Simulation summary

Task: estimate the rev-vdW-DF2 result for tetragonal PbTiO2S (space group P4/mmm, no. 123).
Answer: atomic volume 15.4 Å³ per atom

Q: What does HSE06@PBE give for orthorhombic Mg3SeTe2 (space group Imm2, no. 44)?
A: The computed Eg (direct) is 2.971 eV.

Measurements on InP (zinc blende, F-43m) at ambient pressure find a highest zone-centre phonon of 305 cm⁻¹ (single crystal, 300 K, Raman scattering).
Task: estimate the LDA result for InP (space group P63mc) (at 10 GPa) (remark: without LO-TO splitting).
Answer: highest optical phonon frequency at Γ 388 cm⁻¹

Q: What does PBEsol give for rhombohedral Mg4Zn3O7 (space group R3m, no. 160) (-0.5% biaxial strain in the (0001) plane)?
A: The out-of-plane strain normal to (0001) is 0.293 %.

Task: estimate the SCAN result for monoclinic HfZr3C4 (space group C2/m, no. 12) (+1.5% biaxial strain in the (010) plane) (remark: doubtful: the k-mesh, or the interpolation on it, may be too coarse).
Answer: D(E) averaged from about 0.2 eV below to about 0.2 eV above EF 0.132 states/eV per atom

Q: What does LDA give for rhombohedral GeSi4C5 (space group R3m, no. 160) (+3% biaxial strain in the (0001) plane, other dimensions held)?
A: The hole effective mass (harmonic mean over directions) is 0.548 m_0.

Task: estimate the rev-vdW-DF2 result for a 2D sheet of SnGeSeTe (+2% uniaxial strain along a shortest lattice vector).
Answer: lattice parameter along the a axis 4.281 Å, cell parameter along the b axis 4.522 Å, average nearest-neighbor distance ⟨dNN⟩ 2.730 Å, separation of the outermost nuclei along the surface normal 8.705 Å, smallest first-neighbour distance of germanium 2.543 Å and longest Ge bond length in the first coordination shell 2.843 Å

Q: What does GFN1-xTB (tight binding) give for rhombohedral Ge2C3 (space group R3m, no. 160)?
A: The D(E) averaged from about 0.2 eV below to about 0.2 eV above EF is 0.138 states/eV per atom.

Task: estimate the r²SCAN+rVV10 result for brucite-type H2CoO2 (+0.8% biaxial strain in the (0001) plane).
Answer: net magnetic moment μ 0.60 Bohr magnetons per atom

Task: estimate the PBE result for orthorhombic TaFeAs (space group Pnma, no. 62).
Answer: lattice parameter along the a axis 6.292 Å, cell parameter along the b axis 3.754 Å and lattice parameter c 7.110 Å

When unstrained Ge3N4 (Fd-3m) is measured, the highest zone-centre phonon is 854 cm⁻¹ (polycrystal, Raman).
Task: estimate the PBEsol result for beta-Ge3N4 (space group P6_3/m, no. 176) (+2% biaxial strain in the (0001) plane) (remark: without LO-TO splitting).
Answer: highest optical phonon frequency at Γ 856 cm⁻¹

Task: estimate the PET-OMAD-S (machine-learned potential) result for trigonal InGa3N3As (space group P3m1, no. 156) (+2.4% uniaxial strain along [0001], other dimensions held).
Answer: strain-induced change in total energy 6.081 meV atom⁻¹ and stress along the uniaxial loading direction (positive for tension) 5.247 GPa

Task: estimate the PBEsol result for triclinic Hf3ZrO8 (space group P1, no. 1) (+1.5% biaxial strain in the (001) plane).
Answer: lattice parameter along the a axis 5.087 Å, cell parameter along the b axis 5.110 Å, lattice parameter c 5.164 Å, ρ 9.336 g/cm^3, average nearest-neighbor distance ⟨dNN⟩ 2.072 Å and smallest first-neighbour distance of hafnium 2.039 Å

Task: estimate the PET-OMat-S (machine-learned potential) result for trigonal SnSi5C6 (space group P3m1, no. 156) (-4.5% biaxial strain in the (0001) plane, other dimensions held).
Answer: strain-induced change in total energy 77.95 meV atom⁻¹ and mean in-plane stress σ∥ (positive = tensile) -27.08 GPa

Q: What does GFN1-xTB (tight binding) give for GaAlAs2 (space group Cm) (-1.6% biaxial strain in the (100) plane)?
A: The atomic volume is 22.3 Å³ per atom.

Task: estimate the PBE result for orthorhombic TiZr2TaSi4 (space group Pmm2, no. 25) (+2.4% uniaxial strain along [010]).
Answer: atomic volume 16.7 Å³ per atom